First-principles data

bismuthinite (Bi2S3) (space group Pnma)
functional: r2SCAN+D4
V/N: 25 Å^3/atom
experiment: volume = 24.91 Å³/atom (diffraction)

Cu3TiTe4 (copper titanium telluride) (space group P-43m)
functional: r2SCAN+rVV10
V/N: 25 Å^3/atom

InGa3O6 (indium gallium oxide) (space group Cm)
functional: HSE06
V/N: 11 Å^3/atom

Ag4Co2MnNiO8 (space group P2/m)
functional: r2SCAN+U
V/N: 11 Å^3/atom